DFT results

GGA-PBEsol gives tetragonal BiFeO3 (on the lattice of BiRuO3) a magnetization M of 0.69 μB/atom. In the lab, BiFeO3 (perovskite) shows a saturation moment per atom of 0.01 μB (in a saturating field, 5 K, weak ferromagnetism of canted antiferromagnet, epitaxial film, SQUID magnetometry).

GGA-PBE gives trigonal In3Ga2Al3N8 (space group P3m1, No. 156) a formation enthalpy of -0.50 eV per atom.

AM05 predicts that cubic PtNiSi (space group F-43m, No. 216) (at 10 GPa) has an atomic volume of 13.6 Å3/atom.

PET-OMat-S (machine-learned potential) gives ZrRuN2 (space group R-3m) an atomic volume of 10.7 Å3/atom.

MACE-MPA-0 (machine-learned potential) predicts that rhombohedral Ta5NbN6 (space group R3, No. 146) (remark: doubtful: it relaxed to a cell whose proportions differ from the given one's by over 8%) has a formation enthalpy of -0.83 eV per atom.

PBE+D4 gives tetragonal AuSe3 (space group P4/mmm, No. 123) a density of states within about 0.2 eV of the Fermi energy of 0.440 states/eV per atom and a mean Fermi speed of 11.29 10⁵ m/s.

r²SCAN gives tetragonal PbSiGe2 (space group P-4m2, No. 115) (-0.5% biaxial strain in the (001) plane) a calculated electronic band gap of 0.00 eV.

MACE-MPA-0 (machine-learned potential) predicts that cubic AuLiGa (space group F-43m, No. 216) has an atomic volume of 19.4 Å3/atom.

GGA-PBEsol gives monoclinic TiTaGeSi3 (space group C2, No. 5) (at 6 GPa) an atomic volume of 14.0 Å3/atom.

SevenNet-l3i5 (machine-learned potential) predicts that FeYAsS (space group P4/nmm) (remark: doubtful: it relaxed to a cell whose proportions differ from the given one's by over 8%; without LO-TO splitting) has an ω_max(Γ) of 296 cm-1.

r²SCAN predicts that a nanosheet of Sb2SeTe2 (+2.4% biaxial strain in its plane) has a reciprocal of the direction-averaged inverse hole effective mass of 0.472 mₑ, an elastic strain energy of 9.417 meV/atom and a mean in-plane stress (σ_xx + σ_yy)/2 (negative in compression) of 1.948 N/m.

GGA-PBE gives hcp Fe (+1.5% biaxial strain in the (10-10) plane) (remark: doubtful) a density of states within about 0.2 eV of the Fermi energy of 1.337 states/eV per atom, a mean Fermi speed of 3.480 10⁵ m/s, an elastic strain energy of 8.272 meV/atom and an average in-plane stress (tensile positive) of 8.678 GPa.

r²SCAN predicts that hexagonal Hf3Zr5N8 (space group P-6m2, No. 187) (+0.75% uniaxial strain along [0001]) has a calculated electronic band gap of 0.00 eV.

Vashishta (force field) gives 3C-SiC (+1.5% uniaxial strain along [110], other dimensions held) an elastic strain energy of 2.837 meV/atom and a tension-positive uniaxial stress of 5.757 GPa.

GGA-PBE gives trigonal InGaAlAs3 (space group P3m1, No. 156) (+5.4% shear strain between [0001] and [11-20]) an elastic strain energy of 6.855 meV/atom and a shear stress component of 1.582 GPa.

vdW-DF gives Cu3BrI2 (space group Cm) (Cm order) a formation enthalpy of -0.48 eV per atom.

GGA-PBE predicts that ZrSiO4 (space group P2/c) (at 1.5 GPa) has a maximum first-shell O–neighbour separation r_max of 1.793 Å and a volume change of -0.923 %.

GGA-PBE predicts that tetragonal Pb3Hf2TiO9 (space group P4/mmm, No. 123) has a formation enthalpy of -2.46 eV per atom.

PBE+D3(BJ) gives Mg2AsCl (space group P3m1) (-2.4% biaxial strain in the (0001) plane) (remark: without LO-TO splitting) an ω_max(Γ) of 352 cm-1.

GGA-PBEsol predicts that rhombohedral CeO (space group R3m, No. 160) (remark: not the ground state) has a highest spin magnetic moment among all atomic sites of 0.864 Bohr magnetons.

GFN1-xTB (tight binding) predicts that orthorhombic B2NP (space group Cmm2, No. 35) (at 1.5 GPa) has a lowest zone-center optical phonon frequency (negative if imaginary) of -170.8 cm-1.

HSE06@PBE predicts that Pb5Ge3O8 (space group Cm) (-3% biaxial strain in the (010) plane, other dimensions held) has a calculated smallest direct gap of 1.689 eV.

PBE+D3(BJ) predicts that HfSSe (space group P21/m) (-0.8% uniaxial strain along [001]) has an atomic volume of 22.9 Å3/atom.

PBE+D4 predicts that α-HgS has an atomic volume of 23.8 Å3/atom. As measured, it has a volume of 23.55 Å³/atom (diffraction).